PtYLiSi (space group F-43m); r2SCAN meta-GGA; density 7.958 g/cm³; mean distance to the nearest neighbour 2.786 Å; lattice constant a 6.433 Å; mean distance from the Si site to its 8 nearest neighbours 2.786 Å
Hg2Mg4Te3S3 (space group P1); HSE06 hybrid DFT; density 4.728 g/cm³; mean distance to the nearest neighbour 2.555 Å; lattice constant a 7.479 Å; lattice constant b 7.489 Å; lattice constant c 7.494 Å; mean distance from Te to its 4 nearest neighbours 2.783 Å
Zn2NaRbSb2 (space group P-3m1); HSE06 hybrid DFT; density 4.463 g/cm³; mean distance to the nearest neighbour 2.944 Å; lattice constant a 4.537 Å; mean distance from the Sb site to its 3 nearest neighbours 2.626 Å
SbAsTe2Se (space group Cm); r²SCAN+D3(BJ); density 5.923 g/cm³; mean distance to the nearest neighbour 2.686 Å; lattice constant a 14.49 Å; lattice constant b 4.066 Å; lattice constant c 10.16 Å; β of the conventional cell 96.10 °
Ta2Ge (space group I4/mcm); r2SCAN meta-GGA; density 14.37 g/cm³; mean distance to the nearest neighbour 2.651 Å; lattice constant a 6.191 Å; lattice constant c 5.239 Å; mean distance from the Ta site to its 15 nearest neighbours 3.060 Å
YVO4 (yttrium orthovanadate) (space group I41/amd); r2SCAN meta-GGA; density 4.229 g/cm³; mean distance to the nearest neighbour 1.810 Å; lattice constant a 7.131 Å; lattice constant c 6.296 Å; mean distance from Y to its 8 nearest neighbours 2.370 Å; vs lab value: density 4.23 g/cm³ (single crystal, 300 K), a = 7.14 Å (H0_3 type)
half-Heusler IrZrSb; r2SCAN meta-GGA; density 10.60 g/cm³; mean distance to the nearest neighbour 2.742 Å; lattice constant a 6.331 Å; mean distance from the Sb site to its 4 nearest neighbours 2.742 Å; vs lab value: a = 6.292 Å (polycrystal, 295 K, X-ray diffraction)
KAlSe2 (space group I-42d); r2SCAN meta-GGA; density 3.242 g/cm³; mean distance to the nearest neighbour 2.611 Å; lattice constant a 7.214 Å; lattice constant c 8.819 Å; mean distance from Al to its 4 nearest neighbours 2.396 Å
In3P2As (space group C222); HSE06 hybrid DFT; density 5.010 g/cm³; mean distance to the nearest neighbour 2.573 Å; lattice constant a 5.969 Å; lattice constant b 17.91 Å; lattice constant c 5.971 Å; mean distance from In to its 4 nearest neighbours 2.585 Å
MgLaScCd (space group F-43m), +1% uniaxial strain along [100]; r2SCAN meta-GGA; density 4.958 g/cm³; mean distance to the nearest neighbour 3.257 Å; shortest distance from Cd to its first shell of neighbours 3.254 Å; longest distance from Cd to its first shell of neighbours 3.281 Å; mean transverse strain -0.293 %
In6PAs5 (space group C222); r2SCAN meta-GGA; density 5.406 g/cm³; mean distance to the nearest neighbour 2.613 Å; lattice constant a 6.075 Å; lattice constant b 18.22 Å; lattice constant c 6.075 Å; mean distance from the In site to its 4 nearest neighbours 2.630 Å
AgCaSCl (space group R3m); r²SCAN+rVV10; density 3.759 g/cm³; mean distance to the nearest neighbour 2.665 Å; lattice constant a 4.069 Å; lattice constant c 19.92 Å; mean distance from the Ag site to its 3 nearest neighbours 2.534 Å
Cu3NiMg2 (space group R-3m); r2SCAN meta-GGA; density 6.017 g/cm³; mean distance to the nearest neighbour 2.570 Å; lattice constant a 4.852 Å; lattice constant c 12.10 Å; mean distance from the Ni site to its 12 nearest neighbours 2.649 Å
Zn2CdS2Se (space group Cmc21); r2SCAN meta-GGA; density 4.788 g/cm³; mean distance to the nearest neighbour 2.391 Å; lattice constant a 12.04 Å; lattice constant b 6.883 Å; lattice constant c 6.466 Å; mean distance from the Zn site to its 4 nearest neighbours 2.369 Å
Zn2BaSb (space group P4mm); r2SCAN meta-GGA; density 5.554 g/cm³; mean distance to the nearest neighbour 2.943 Å; lattice constant a 4.218 Å; lattice constant c 6.551 Å; mean distance from the Zn site to its 6 nearest neighbours 2.913 Å
CuMoNbZr (space group F-43m); r2SCAN meta-GGA; density 8.428 g/cm³; mean distance to the nearest neighbour 2.801 Å; lattice constant a 6.470 Å; mean distance from the Cu site to its 8 nearest neighbours 2.801 Å
Ta3NbCr2 (space group P4/mmm); r2SCAN meta-GGA; density 12.96 g/cm³; mean distance to the nearest neighbour 2.695 Å; lattice constant a 3.122 Å; lattice constant c 9.724 Å; mean distance from the Cr site to its 8 nearest neighbours 2.678 Å
MoCuNi2 (space group I4/mmm); r2SCAN meta-GGA; density 9.671 g/cm³; mean distance to the nearest neighbour 2.542 Å; lattice constant a 3.684 Å; lattice constant c 7.008 Å; mean distance from the Cu site to its 12 nearest neighbours 2.563 Å
ZnBa4O5 (space group I4); HSE06 hybrid DFT; density 6.001 g/cm³; mean distance to the nearest neighbour 2.347 Å; lattice constant a 8.112 Å; lattice constant c 5.842 Å; mean distance from the Ba site to its 6 nearest neighbours 2.769 Å
CdBa2SeO6 (space group Fm-3m); r2SCAN meta-GGA; density 6.807 g/cm³; mean distance to the nearest neighbour 2.084 Å; lattice constant a 8.185 Å; mean distance from the Cd site to its 6 nearest neighbours 2.269 Å
Mg3Zn3S2Se2Te2 (space group P1); r2SCAN meta-GGA; density 4.086 g/cm³; mean distance to the nearest neighbour 2.455 Å; lattice constant a 7.164 Å; lattice constant b 7.165 Å; lattice constant c 7.199 Å; mean distance from Zn to its 4 nearest neighbours 2.497 Å
FeTiB2 (space group Amm2); r2SCAN meta-GGA; density 5.600 g/cm³; mean distance to the nearest neighbour 2.004 Å; lattice constant a 2.987 Å; lattice constant b 3.099 Å; lattice constant c 8.030 Å; mean distance from the Ti site to its 7 nearest neighbours 2.293 Å
AuPdZr4 (space group Cmmm); r2SCAN meta-GGA; density 8.970 g/cm³; mean distance to the nearest neighbour 2.953 Å; lattice constant a 4.611 Å; lattice constant b 11.64 Å; lattice constant c 4.609 Å; mean distance from the Au site to its 12 nearest neighbours 3.056 Å
Zn2NF (zinc nitride fluoride) (space group I41/amd); r2SCAN meta-GGA; density 6.171 g/cm³; mean distance to the nearest neighbour 2.108 Å; lattice constant a 4.131 Å; lattice constant c 10.33 Å; mean distance from the Zn site to its 5 nearest neighbours 2.117 Å